1. BeSiF₆ (Imm2): r²SCAN optical dielectric constant 1.85, minimum optical phonon frequency at q = 0 -65 cm-1, maximum zone-center phonon frequency with LO-TO splitting 968 cm-1
2. PdNaH (P4/mmm): r²SCAN volumetric mass density 5.25 g/cm^3, energy relative to competing phases 50 meV/atom, cohesive energy of the solid 2.74 eV/atom, electronic density of states at the Fermi level N(EF) 0.13 per eV per atom
3. KCuSnSe3 (P2221): HSE06 volume per atom 27.1 A^3/atom
4. Sn2Ta2O7 (I41md): r²SCAN calculated Kane energy EP of the lowest direct interband transition 0.56 eV
5. rocksalt PbTe, temperature: 300: r2SCAN+rVV10 max. principal κL (300 K, BTE, r2SCAN) 1.77 W m⁻¹ K⁻¹, average LTC at room temperature excluding isotope scattering, from r2SCAN Boltzmann transport calculations 1.77 W m⁻¹ K⁻¹, 4ph scattering rate Γ_4ph normalised by the total rate for heat-carrying modes at room temperature (BTE with r2SCAN force constants) 20 %, phonon MFP at 50% of cumulative κL at room temperature from the Boltzmann transport equation with r2SCAN 4.8 nm, r2SCAN phonon thermal conductivity in the a direction at room temperature from Boltzmann transport theory 1.77 W m⁻¹ K⁻¹, component of the lattice thermal conductivity tensor along b at room temperature (DFT-r2SCAN, BTE) 1.77 W m⁻¹ K⁻¹ [observed: thermal conductivity = 2 W/(m K) (300 K)]
6. RbGeBr3 (Pna21): an optimally tuned hybrid (PBE-based, with a spin-orbit correction) offset of the lowest direct gap above the band gap, calculated with the optimally tuned hybrid 0.00 eV
7. RaBe2Cl6 (P1): r2SCAN+rVV10 E_form -2.12 eV/atom
8. Ga₄Cu (P4/mmm): r2SCAN+rVV10 E_form 0.01 eV/atom
9. TaSiSb (P4/nmm): rev-vdW-DF2 E_form -0.29 eV/atom
10. CsVTeO6 (C2): r²SCAN calculated E_gap 1.42 eV
11. InCa₄Sb (Pmn2₁): r²SCAN calculated E_gap 0.11 eV
12. PbZr₃ (Cmcm): r²SCAN volume per atom 22.9 A^3/atom